Calculated properties

Ni2MnAl (#225) was studied in DFT (r2SCAN), where its formation energy equals -0.50 eV/atom. As measured, Ni2MnAl (alloy, Pm-3m) has a formation enthalpy of -128 kJ/mol (high-temperature direct reaction calorimetry).

A (111)-oriented surface of CsCl-type ZrIr was studied in DFT (r2SCAN), where its E_surf equals 1.55 J m⁻².

A (100)-oriented surface of K2Li5Pt10 (#38) (alternative slab cut) was studied in DFT-PBE, where its E_surf equals 0.63 J m⁻².

A (103)-oriented surface of Pd2ZnH2 (#139) was studied in DFT-PBE, where its work function φ equals 4.76 eV.

Within VASP (HSE06 on PBE+U geometries), Ca in 6 nm of Ga22In14N36 is found to have a trap level above the valence band edge of 0.4943 eV, an Eb (electron capture) of 0.504 eV, a log10(τ_SRH) of -4.04 s and a decimal logarithm of the internal quantum efficiency at 10 amperes per square centimetre of 1.90 %.

Within derived from our DFT code (HSE06), and from the study of doping limits (r2SCAN, against HSE06's band edges), Cu3I2Br (#44) is found to have a separation of the n-type and p-type Fermi-level pinning energies of 0.88 eV.

BiHfF7 (#102) was studied in DFT (r2SCAN), where its volume equals 16.4 Å³ per atom.

ZnPtV2O8 (#51) was studied in DFT (r2SCAN), where its volume equals 12.2 Å³ per atom.

Within r2SCAN+rVV10, Cd (#164) is found to have a volume of 21.5 Å³ per atom. Experimentally, Cd (P63/mmc) has a volume of 21.59 Å³/atom (diffraction).

B2SeS (R-3m) was studied in r2SCAN+D4, where its crystallographic density Dx equals 3.66 g/cm^3 and its energy above the lowest-energy combination of other phases equals 33 meV/atom.

Within DFT-PBE, the (0001) surface of NbRh5 (P-62m) is found to have an E_surf of 2.10 J m⁻².

calcite LuBO3 (#167) (ion: Cu, by: interstitial) was studied in the learned potential PET-MAD (on structures that it relaxed and DFT didn't), where its Cu interstitial migration energy Em (machine learning interatomic potential) equals 0.32 eV and its 3D migration barrier of interstitial Cu (machine-learning potential) equals 1.08 eV.

Within DFT (r2SCAN), Sc2In2Zr3N4 (#166) is found to have a crystallographic density Dx of 6.59 g/cm^3, an energy above the lowest-energy combination of other phases of 85 meV/atom, an E_coh of 6.02 eV/atom and a density of states at the Fermi energy of 0.39 per eV per atom.

Rb4CuCl5 (#12) was studied in r2SCAN+rVV10, where its volume equals 34.3 Å³ per atom.

Within DFT (r2SCAN), NbCu2P2 (#164) is found to have a volume of 14.6 Å³ per atom.

MgCdSiSe4 (#82) was studied in DD-RSH-CAM with spin-orbit coupling, where its calculated DD-RSH-CAM direct–fundamental gap difference Eg,dir − Eg equals 0.02 eV.